Calculated properties

Q: What does DFT (r2SCAN) give for Bi2InN3 (P-3m1) (remark: without LO-TO splitting)?
A: The highest phonon wavenumber at q = 0 (without LO–TO splitting) is 444 cm⁻¹.

Task: estimate the DFT (PBE) result for HfZrO4 (HZO) (R-3m).
Answer: ΔEf -3.43 eV per atom

Q: What does DFT (PBE) give for Ti2SeS (Pmm2) (+3.6% isotropic strain within the (010) plane)?
A: The calculated energy gap is 0.00 eV.

Task: estimate the PBEsol+D3(BJ) result for normal spinel magnesium orthotitanate.
Answer: volume 10.3 Å³/atom

Q: What does DFT (PBE) give for ScGaN2 (P3m1)?
A: The static dielectric constant ε0 is 13.3.

Task: estimate the DFT (PBEsol) result for Ti2SiGe (P21/m) (+0.5% isotropic strain within the (001) plane).
Answer: d_max from Si to its first coordination shell 2.830 Å and strain perpendicular to the (001) plane -0.466 %

Task: estimate the DFT (PBE) result for Ti2W3 (C2/m).
Answer: D(E) averaged from about 0.2 eV below to about 0.2 eV above EF 1.065 states/eV per atom

Q: What does DFT (PBE) give for B2NP (P3m1)?
A: The K0 is 213 GPa.

Q: What does EAM (force field) give for PdAgCu2 (P4/mmm) (+0.75% isotropic strain within the (001) plane)?
A: The total energy per atom referenced to zero strain is 0.175 meV per atom and the half-trace of the in-plane stress tensor (compression negative) is 0.247 GPa.

Task: estimate the DFT (PBE) result for Ba2TiSnO6 (Fm-3m).
Answer: volume 13.9 Å³/atom

Q: What does GW (G0W0@PBE) give for LaCuOTe (lanthanum copper oxytelluride) (P4/nmm)?
A: The calculated energy gap is 2.41 eV.
In experiments on LaCuOTe (P4/nmm), the band gap is 2.29 eV (powder, 293 K, diffuse reflectance).

Task: estimate the r2SCAN+D3(BJ) result for B1 silver(I) bromide.
Answer: volume 23.8 Å³/atom
As measured, it has a volume of 24.04 Å³/atom (diffraction).

Q: What does DFT (PBE) give for Ni3Fe (R-3m)?
A: The magnetic moment per atom is 1.11 μB/atom.
Experimentally, Ni3Fe (Cu3Au type, Pm-3m) has a saturation moment per atom of 1.2 μB (ordered, approximate).

Q: What does DFT (PBE) give for NiGa2O4 (nickel gallate) (R3m) (under uniaxial strain of +2.25% in the [0001] direction)?
A: The mean ε_trans is -0.565 %.

Q: What does DFT (PBEsol) give for Sr2N (R-3m) (+2.4% uniaxial strain along [0001])?
A: The D(E) averaged from about 0.2 eV below to about 0.2 eV above EF is 0.308 states/eV per atom, the average vF is 4.823 10⁵ m/s, the total energy per atom referenced to zero strain is 2.107 meV per atom and the applied uniaxial stress (σ > 0 for tension) is 0.993 GPa.

Task: estimate the DFT (PBE) result for Au6CTe (P-6m2).
Answer: ΔEf 0.75 eV per atom

Q: What does AM05 give for PtNi3Ge2Si2 (Pm) (+1.2% isotropic strain within the (100) plane)?
A: The D(E) averaged from about 0.2 eV below to about 0.2 eV above EF is 0.312 states/eV per atom, the total energy per atom referenced to zero strain is 2.878 meV per atom and the half-trace of the in-plane stress tensor (compression negative) is 2.838 GPa.

Task: estimate the DFT (PBE) result for NaTmO2 (I41/amd).
Answer: magnetic moment per atom 0.50 μB/atom

Q: What does DFT (r2SCAN) give for CaPbZr2O6 (Pmm2)?
A: The ΔEf is -3.09 eV per atom.

Task: estimate the DFT (PBEsol) result for hcp palladium (P63/mmc) (+2% isotropic strain within the (10-10) plane).
Answer: volume 14.9 Å³/atom
In experiments on unstrained Pd (Fm-3m), the volume is 14.75 Å³/atom (diffraction).

Q: What does DFT (PBEsol) give for KLiTaNbO6 (R3)?
A: The ΔEf is -2.64 eV per atom.

Task: estimate the DFT (PBE) result for ScAl3O6 (R32) (R32 ordering, 38% unlike pairs) (remark: doubtful: it includes the strain energy of another functional's geometry).
Answer: energy relative to the R3 ordering 4.101 meV per atom

Q: What does DFT (PBE) give for KInS2 (R-3m)?
A: The harmonic mean of the directional hole effective masses is 0.723 m_0.

Q: What does rVV10 give for ZrTa3Si4 (Pmm2)?
A: The D(E) averaged from about 0.2 eV below to about 0.2 eV above EF is 0.443 states/eV per atom.